Calculations on Pt2S2SeTe (Pm) with r²SCAN+D3(BJ) yield an a of 5.043 angstrom, a lattice parameter b of 3.726 angstrom, a unit-cell parameter c of 6.465 angstrom, a ρ_calc of 9.034 g/cm³, a mean distance to the closest neighbouring atom of 2.481 angstrom and a mean Pt–neighbor distance (6 nearest neighbors) of 2.506 angstrom.
With rev-vdW-DF2, we obtain for ordered Sc0.8Ga0.2N (Immm) (remark: doubtful: it includes the strain energy of another functional's geometry) a ΔEf of -1.70 eV atom⁻¹.
Calculations on HfTiSi (Ima2) with DFT-r2SCAN yield a mean density of states in a window of roughly ±0.2 eV centred on EF of 0.409 states/eV per atom.
Calculations on In3Ga3As4Sb2 (P3m1) with DFT-r2SCAN yield a V/N of 27.7 A^3/atom.
With DFT-PBEsol, we obtain for ordered Hf0.5Zr0.25Ti0.25O2 (Cmm2) (+1.2% isotropic strain within the (001) plane) a calculated minimum vertical band gap of 2.604 eV.
Calculations on SrZnSi2N4 (I-4) with MS1 yield a ΔEf of -0.82 eV atom⁻¹.
Calculations on ordered Hg0.25Mg0.75Te0.75Se0.25 (R3m) with DFT-r2SCAN yield an electron band mass of 0.16 mₑ.
With DFT-r2SCAN, we obtain for CaRh3GaGe (P-6m2) a ρ0λ along c of 5.258 10⁻¹⁶ Ω m².
Calculations on In2Al2N3As (Cmm2) (at a pressure of 1.5 GPa) with PBEsol+D3 yield a V/N of 15.0 A^3/atom.
With DFT-HSE06, we obtain for AgBiO2 (C2/m) a calculated VBM–CBM gap of 2.70 eV.
Calculations on SnGe4C (I-4m2) (at a pressure of 3 GPa) with DFT-r2SCAN yield a mean density of states in a window of roughly ±0.2 eV centred on EF of 0.159 states/eV per atom.
Calculations on BeHg2Se3 (Cmc2_1) with DFT-PBEsol yield a V/N of 24.0 A^3/atom.
With r²SCAN+rVV10, we obtain for V2CrS6 (P-31m) a V/N of 17.7 A^3/atom.
Calculations on ordered Mg0.4Hg0.2Zn0.4Te (R3m) (at a pressure of 1 GPa) with DFT-HSE06 yield a calculated VBM–CBM gap of 1.51 eV.
Experimentally, unstrained ZrN (Fm-3m) has a volume of 11.99 Å³/atom (diffraction). Calculations on rock-salt zirconium nitride (-1.6% isotropic strain within the (110) plane) with OFR2 yield a V/N of 11.7 A^3/atom.
With DFT-PBEsol, we obtain for CaHgF4 (P4/mmm) an index of refraction n for 193 nm light of 1.810, a static refractive index n(0) averaged over directions of 1.710 and a birefringence (ne − no) of -0.019.
With B1WC, we obtain for In2AlP2Sb (P3m1) a calculated minimum vertical band gap of 0.975 eV.
Calculations on Ca3GeO (Imma) (+2.25% biaxial strain in the (001) plane) with DFT-HSE06 (remark: without LO-TO splitting) yield a highest phonon wavenumber at q = 0 (without LO–TO splitting) of 369 1/cm.
With DFT-PBEsol, we obtain for Ba2IrO4 (I4/mmm) ([110] axis strained uniaxially by -1.5%) a mean density of states in a window of roughly ±0.2 eV centred on EF of 0.504 states/eV per atom, a strain energy Es of 1.797 meV per atom and a stress along the uniaxial loading direction (positive for tension) of -2.626 GPa.
Calculations on CsHf2N3 (P-3m1) with DFT-PBEsol yield a lowest optical-branch frequency at the BZ center (negative for an imaginary mode) of 48.39 1/cm, an average high-frequency dielectric constant of 8.047, a mean κ_lat (T = 300 K) of 9.606 W m-1 K-1, an in-plane (⊥ c) lattice thermal conductivity at 300 K of 12.21 W m-1 K-1, a c-axis κ_lat at 300 K of 4.401 W m-1 K-1 and a lattice thermal conductivity (κxx + κyy + κzz)/3 at 300 K with one isotope per element of 9.640 W m-1 K-1.
Calculations on LaSbO4 (C2/c) with DFT (LDA) (remark: doubtful) yield a hole effective mass (harmonic mean over directions) of 2.285 mₑ.
With DFT-PBEsol, we obtain for Mg5O2Te3 (I-4m2) a ΔEf of -1.35 eV atom⁻¹.
In the lab, unstrained Ni3Fe (Pm-3m) shows a volume of 11.14 Å³/atom (diffraction). With DFT-r2SCAN, we obtain for L12 Ni3Fe (+1.2% isotropic strain within the (001) plane) a V/N of 11.0 A^3/atom.
Measurements on YCuO2 (phase not stated) find an optical gap of 3.5 eV. With evGW@r²SCAN, we obtain for delafossite YCuO2 (R-3m) a calculated VBM–CBM gap of 4.73 eV.
With DFT-r2SCAN, we obtain for CaInI3 (Cmcm) an ω_max(Γ) of the simulation cell of 184.4 1/cm.
With MACE-MPA-0+D3(BJ) (machine-learned potential), we obtain for silver aluminium sulfide (AgAlS2) (P-4m2) a ΔEf of -0.79 eV atom⁻¹.
Calculations on scheelite lutetium niobate with HSE06+BSE (remark: doubtful) yield a binding energy Eb of the lowest-energy direct exciton of 0.788 eV, a lowest dipole-allowed exciton energy of 4.956 eV and a real part of the complex refractive index at 589 nm with excitonic effects of 2.244.
With DFT-HSE06, we obtain for TaPd2 (Immm) (-0.75% uniaxial strain along [001]) a calculated VBM–CBM gap of 0.00 eV.
Calculations on VNi (P4/mmm) with TM yield a mean density of states in a window of roughly ±0.2 eV centred on EF of 0.934 states/eV per atom and a mean magnitude of the group velocity on the Fermi surface of 3.532 10⁵ m/s.
With DFT-HSE06, we obtain for KCo2P2 (I4/mmm) a ΔEf of -0.37 eV atom⁻¹.
With DFT-r2SCAN, we obtain for ordered In0.75Ga0.25P0.75As0.25 (Cm) (+2.4% (001) biaxial strain, out-of-plane dimension fixed) a strain energy Es of 13.64 meV per atom and an average in-plane stress (σxx + σyy)/2 (tensile > 0) of 3.462 GPa.
With WC, we obtain for MgHgS2 (R-3m) an electron band mass of 0.26 mₑ.